Calculated properties

We ran HSE06+D3(BJ) on a sheet of Mo3S2Se3Te [Cm] (2 layers) and found that its computed min. direct gap is 1.120 eV and its harmonic mean of the directional hole effective masses is 1.566 m0.
We ran HSE on the cubic dizirconium carbide(001) surface (4.7 Å film) (remark: doubtful: the gap is so narrow that the bands may be crossed or inverted) and found that its computed min. direct gap is 0.208 eV.
When the (100) surface of CsKPdH4 [I-4m2] (15.2 Å film) is calculated with SCAN+rVV10, the computed min. direct gap is 2.803 eV.
We ran HSE on NaBGeO4 [I-4] and found that its computed min. direct gap is 6.857 eV and its harmonic mean of the directional hole effective masses is 2.329 m0.
When the CdSiPAs(010) surface [Cc] (8.1 Å film) is calculated with HISS, the computed min. direct gap is 1.726 eV.
When the ordered Mg0.5Zn0.5S(010) surface [Pnma] (7.3 Å film) is calculated with r2SCAN+D3(BJ)-ATM (remark: doubtful: the cells may differ in a second way, such as a distortion that only some of them made, so their differences needn't come from the stated change), the computed min. direct gap is 3.417 eV.
We ran PBEsol+D3 on the orthorhombic perovskite bismuth indate(100) surface [Pna21] (8.9 Å film) and found that its computed min. direct gap is 2.212 eV.
We ran TASK on an isolated sheet of SnZrO3 [R-3] (3 layers) and found that its computed min. direct gap is 4.012 eV.
We ran HSE on the ordered Mg0.5Hg0.5S(100) surface [Pna21] (7.1 Å film) and found that its computed min. direct gap is 2.828 eV.
When a film with its surfaces parallel to the (010) planes of BiSb3Te6 (about 8 Å thick (on the ordered crystal's own axes), with Se for the outermost Te) is calculated with HSE (remark: doubtful), the computed min. direct gap is 1.145 eV.
Experiment gives bulk CeO2 (cubic fluorite, Fm-3m) a smallest direct gap of 3.27 eV (powder, UV-vis absorption). We ran HISS on a (311)-oriented surface of ceria (cerium dioxide) [Fm-3m] (9.8 Å film) and found that its computed min. direct gap is 4.300 eV.
We ran OFR2 on the RbNbCl6(11-20) surface [R-3m] (14.4 Å film) and found that its computed min. direct gap is 2.213 eV.
When Cd2OS [Cm] is calculated with HSE, the computed min. direct gap is 1.140 eV.
We ran HSE on the InGa2N2As(100) surface [Imm2] (5.2 Å film) (remark: doubtful) and found that its computed min. direct gap is 0.295 eV.
When the CsRbTlSb(010) surface [Imm2] (6.2 Å film) is calculated with HSEsol, the computed min. direct gap is 0.588 eV.
We ran r2SCAN+rVV10 on MgSnAt4 [C2/m] and found that its computed min. direct gap is 1.948 eV.